{"compound": "Co6MnMo", "space_group": "Amm2, orthorhombic", "method": "r²SCAN", "remark": "doubtful: the cells may be in different spin or electronic states, so their differences needn't come from the stated change", "average volume per atom [Å3/atom]": 11.4}
{"compound": "SrCaGe2N2", "space_group": "P21/m", "method": "r²SCAN", "average volume per atom [Å3/atom]": 17.3}
{"compound": "AuMn3Ta2", "space_group": "P63/mmc, hexagonal", "method": "HSEsol", "average volume per atom [Å3/atom]": 13.6}
{"compound": "PtIBrCl", "space_group": "C2, monoclinic", "method": "r²SCAN", "average volume per atom [Å3/atom]": 29.9}
{"compound": "ordered Zr0.75Ti0.25Se2", "space_group": "R-3m, rhombohedral", "method": "r2SCAN+D3(BJ)", "average volume per atom [Å3/atom]": 25.3}
{"compound": "Sr3GeO", "space_group": "Imma, orthorhombic", "method": "HSE06", "average volume per atom [Å3/atom]": 25.8, "expt.": "Sr3GeO (Pnma): volume 25.73 Å³/atom (diffraction)"}
{"compound": "NiSrF4", "space_group": "Cmc21, orthorhombic", "method": "PET-OMat-S+D3(BJ) (machine-learned potential)", "remark": "not the ground state", "average volume per atom [Å3/atom]": 13.7}
{"compound": "Co6Al7Ga", "space_group": "Pm", "method": "r²SCAN", "average volume per atom [Å3/atom]": 12.7}
{"compound": "V7Pd", "space_group": "Im-3m", "method": "MACE-MPA-0 (machine-learned potential)", "average volume per atom [Å3/atom]": 13.5}
{"compound": "InAlCu2S4", "space_group": "C2, monoclinic", "method": "PBEsol", "average volume per atom [Å3/atom]": 19.4}
{"compound": "Zn4Ni4Co4ZrHf3", "space_group": "P-43m, cubic", "method": "r²SCAN", "average volume per atom [Å3/atom]": 13.4}
{"compound": "Pd4Y3Sr", "space_group": "Cm, monoclinic", "method": "PET-MAD-S 1.6 (machine-learned potential)", "average volume per atom [Å3/atom]": 23.4}